compound, symmetry, system, method, remark, result, observed
trigonal AlGaSb₂, P3m1, 3 + 3 superlattice, GGA-PBEsol, -, calculated band gap 0.40 eV, -
monoclinic H₂AlCoO₄, Cm, -, vdW-DF-cx, -, energy of formation -1.81 eV/atom, -
orthorhombic BiInSb₂Te₆, Imm2, -, SevenNet-l3i5 (machine-learned potential), without LO-TO splitting, top optical phonon 127 cm-1, -
rhombohedral MgHg₆Te₇, R3m, +1.6% uniaxial strain along [0001], PET-MAD-S 1.6+D3(BJ) (machine-learned potential), -, "energy relative to the unstrained cell 1.441 meV/atom; uniaxial stress, positive in tension 0.809 GPa", -
monoclinic AgNCO, P2₁/m, -4.5% uniaxial strain along [100], r2SCAN+D3(BJ), -, lattice constant a 3.145 Å; lattice constant b 6.242 Å; lattice constant c 5.651 Å; density 4.490 g/cm³; mean distance to the nearest neighbour 1.422 Å; shortest distance from Ag to its first shell of neighbours 2.116 Å, "AgNCO (P21/m): a = 5.474, b = 6.378, c = 3.417 Å (neutron powder diffraction, on the paper's own axes); unstrained AgNCO (P21/m): density 4 g/cm³ (293 K)"
rhombohedral Na₂SnGeCl₆, R3, -0.5% uniaxial strain along [1-100], PET-OMat-S (machine-learned potential), -, volume 31.3 Å³/atom, -
tetragonal MoPtAl₂, P4/mmm, on the lattice of MoCuAl2, GGA-PBEsol, -, density of states within about 0.2 eV of the Fermi level 0.730 states/eV per atom; mean Fermi velocity 3.074 10⁵ m/s, -
BaCoSiO6, P312, on the lattice of BaIrSiO6, MN15-L, -, net moment 0.33 μB/atom, -
orthorhombic ScRhCuSi₂, F222, -, r²SCAN, -, density of states within about 0.4 eV of the Fermi level 0.536 states/eV per atom, -
In2Ga2PSb3, Cm, -, r²SCAN, -, calculated band gap 0.29 eV, -
monoclinic SnGe, C2/m, at 8 GPa, r²SCAN, without LO-TO splitting, top optical phonon 309 cm-1, -
AgCu2GaS4, I-42m, -, PBEsol+D3(BJ), -, calculated band gap 0.00 eV, -
CoIrAg, I4mm, -, LDA, -, net moment 0.33 μB/atom, -
monoclinic La₂HfZrN₂O₄, C2, -, GGA-PBEsol, -, static permittivity 46.6, -
orthorhombic Ti₅Pd, Cmmm, -, GGA-PBEsol, without LO-TO splitting, top optical phonon 274 cm-1, -
orthorhombic AuSn₂, Pnnm, +4.5% biaxial strain in the (010) plane, r²SCAN, -, volume 26.0 Å³/atom, unstrained AuSn2 (Pbca): volume 23.72 Å³/atom (diffraction)
K3Ag3As2, R-3m, -, r2SCAN+D4, -, highest zone-centre vibration of the computed cell 240.3 cm⁻¹, -
monoclinic SrIn₂I₄, C2/m, at 4 GPa, r²SCAN, -, volume 34.8 Å³/atom, -
orthorhombic TaIr, Cmcm, -, optB88-vdW, -, volume 16.6 Å³/atom, TaIr (Pmma): volume 15.47 Å³/atom (diffraction)
tetragonal CdSb₂, I4₁22, -, SG4, -, bulk modulus 37 GPa, -
TaRhPt2, P4/mmm, -, PET-OMAD-S (machine-learned potential), -, elastic constant C44 144.3 GPa; Poisson's ratio (Hill average) 0.299; longitudinal speed of sound in a polycrystal 4.781 km/s; transverse speed of sound in a polycrystal 2.558 km/s; elastic Debye temperature 345.4 K, -
O3-sodium cobalt oxide, -, -1% biaxial strain in the (0001) plane, r²SCAN, -, volume 9.1 Å³/atom, -
monoclinic BClBrI, P2₁/m, at 2 GPa, HSE06+D3, -, volume 28.5 Å³/atom, -
tetragonal Cs₂SrMnI₄Br₂, I4/mmm, -, r2SCAN+rVV10, -, largest spin moment on one atom 4.555 μB, -
monoclinic Be₂F₃I, Cm, -, LDA, -, energy of formation -2.62 eV/atom, -
orthorhombic CuAlGaO₄, Imma, -, r²SCAN, -, mean distance to the nearest neighbour 1.924 Å; lattice constant a 5.832 Å; lattice constant b 5.989 Å; lattice constant c 7.837 Å; mean distance from Al to its 6 nearest neighbours 1.918 Å; mean distance from Ga to its 6 nearest neighbours 1.982 Å, -
KMgTeI, P3m1, -, HSE, doubtful: it includes the strain energy of another functional's geometry, energy of formation -1.27 eV/atom, -
trigonal Ca₂HgZn₃O₆, P3m1, -, LDA, -, volume 13.9 Å³/atom, -
spinel zinc gallate, Fd3̄m, -1% uniaxial strain along [111], LC-ωPBE, -, calculated band gap 9.90 eV, -
orthorhombic Ta₅Pd, Cmmm, -, HSE, without LO-TO splitting, top optical phonon 182 cm-1, -
hexagonal TaRhCo, P6₃/mmc, +1.5% biaxial strain in the (0001) plane, MACE-MPA-0 (machine-learned potential), -, lowest optical phonon at the zone centre (negative if imaginary) 72.38 cm⁻¹, -
Cu3Au-type Pt₃Cd, -, -, rSCAN, -, volume 16.1 Å³/atom, -